PBEsol run on KNaSe [F-43m, no. 216] finished: calculated energy band gap = 2.0 eV
HSE06@PBE run on ZnHfO3 [R3c, no. 161] finished: calculated energy band gap = 5.4 eV
revPBE run on CrWMo2O12 [P4, no. 75] (remark: doubtful: the gap is so narrow that the bands may be crossed or inverted) finished: calculated energy band gap = 0.0 eV
mBJ run on CaMgF4 [P4/mmm, no. 123] finished: calculated energy band gap = 10.1 eV
r²SCAN+rVV10 run on Co2NiSi6 [P-3m1, no. 164] finished: calculated energy band gap = 0.0 eV
HSE06@PBE run on InAl2Ga3N6 [Pm] finished: calculated energy band gap = 2.7 eV
r²SCAN run on B3SbAs2 [Imm2, no. 44], (010) face, slab thickness = 15.7 Å (remark: doubtful: the gap is so narrow that the bands may be crossed or inverted) finished: calculated energy band gap = 0.1 eV
LDA run on VN (vanadium(III) nitride) [F-43m, no. 216], (110) face, slab thickness = 10.8 Å finished: calculated energy band gap = 0.0 eV; vs observed: bulk VN (NaCl type, Fm-3m): band gap = 0 eV (a metal, no gap)
PBE run on Ir2Cu [I4/mcm, no. 140], (101) face, slab thickness = 7.1 Å finished: calculated energy band gap = 0.0 eV
PBEsol run on BaCuO3 [P63/mmc, no. 194] finished: calculated energy band gap = 0.0 eV
HSE06@PBE run on KNa2AuO2 [Pnnm, no. 58], (001) face, slab thickness = 5.9 Å finished: calculated energy band gap = 2.3 eV
PBE run on Ta2VC3 [Immm, no. 71], (001) face, slab thickness = 13.7 Å finished: calculated energy band gap = 0.0 eV
HSE06 run on PbSbO2Br [I4mm, no. 107], (100) face, slab thickness = 3.9 Å finished: calculated energy band gap = 3.5 eV; vs observed: bulk PbSbO2Br (alloy, I4/mmm): band gap = 2.67 eV (UV/Vis diffuse reflectance)
PBE+D3(BJ) run on Zn2PBr [P3m1], sheet, 2 layers (remark: doubtful: the gap is so narrow that the bands may be crossed or inverted) finished: calculated energy band gap = 0.0 eV
HSEsol run on Zn2SSe [P63mc, no. 186] finished: calculated energy band gap = 2.4 eV
HSE03 run on AlGa2B3N6 [Cm, no. 8], (010) face, slab thickness = 12.9 Å (remark: doubtful: the cells may differ in a second way, such as a distortion that only some of them made, so their differences needn't come from the stated change) finished: calculated energy band gap = 2.7 eV